Simulation summary

- rhombohedral SnGe6C (space group No. 160): DFT (r2SCAN) average volume per atom 21 Å³ per atom
- Hf2MoFe (space group Fm-3m): DFT-PBEsol average volume per atom 16 Å³ per atom
- In4GeSb2Te (space group I-42m): DFT (LDA) average volume per atom 32 Å³ per atom
- tetragonal Al2GaAgCa (space group No. 107): MS2 average volume per atom 20 Å³ per atom
- Al2O3 (space group R-3): DFT (r2SCAN) average volume per atom 9 Å³ per atom; vs measured: Al2O3 (R-3c): volume 8.47 Å³/atom (diffraction)
- hexagonal Na3Sb (space group P63/mmc), at 2 GPa: hybrid DFT (HSE06) average volume per atom 27 Å³ per atom; vs measured: Na3Sb (P63/mmc) at ambient pressure: volume 29.48 Å³/atom (diffraction)
- cubic CuIrZrMg (space group No. 216): DFT (LDA) average volume per atom 16 Å³ per atom
- monoclinic InKRb2IBr3 (space group No. 6): DFT-PBEsol average volume per atom 39 Å³ per atom
- tetragonal AgAuPdSr (space group No. 119): DFT-PBEsol average volume per atom 20 Å³ per atom
- Na2TlInBr4 (space group P2/m), -1.5% uniaxial strain along [100]: DFT-PBEsol average volume per atom 30 Å³ per atom
- hexagonal Ni5Co (space group No. 187): EAM (force field) average volume per atom 11 Å³ per atom
- tetragonal Al2GaBN4 (space group No. 82): PET-OMat-S (machine-learned potential) average volume per atom 10 Å³ per atom
- rhombohedral ordered InAs0.75Sb0.25 (space group No. 160): PET-OMat-S (machine-learned potential) average volume per atom 31 Å³ per atom
- orthorhombic InSc2Y3N6 (space group No. 65): hybrid DFT (HSE06) average volume per atom 13 Å³ per atom
- monoclinic Ge6S2Se3Te (space group No. 10): DFT (r2SCAN) average volume per atom 22 Å³ per atom
- hexagonal zirconium monoxide: BEEF-vdW average volume per atom 13 Å³ per atom; vs measured: ZrO (Fm-3m): volume 12.33 Å³/atom (diffraction)
- Au2Ge2BiSb (space group Pm): DFT (r2SCAN) average volume per atom 23 Å³ per atom
- hexagonal scandium monoselenide (space group No. 187): DFT (r2SCAN) average volume per atom 21 Å³ per atom; vs measured: ScSe (Fm-3m): volume 20.09 Å³/atom (diffraction)
- tetragonal GaAg3Ba (space group No. 107): MS1 average volume per atom 24 Å³ per atom
- monoclinic Ga2Fr2P2O (space group No. 12): PET-MAD-S 1.6 (machine-learned potential) average volume per atom 26 Å³ per atom
- orthorhombic CuSrO2, at 7.5 GPa: r²SCAN+SOC average volume per atom 13 Å³ per atom
- tetragonal PbMg2SiAs4 (space group No. 82): CAM-B3LYP average volume per atom 26 Å³ per atom
- orthorhombic strontium peroxide (space group No. 63): DFT-PBEsol average volume per atom 17 Å³ per atom; vs measured: SrO2 (I4/mmm): volume 13.76 Å³/atom (diffraction)
- rhombohedral cesium azide (space group No. 166): hybrid DFT (HSE06) average volume per atom 28 Å³ per atom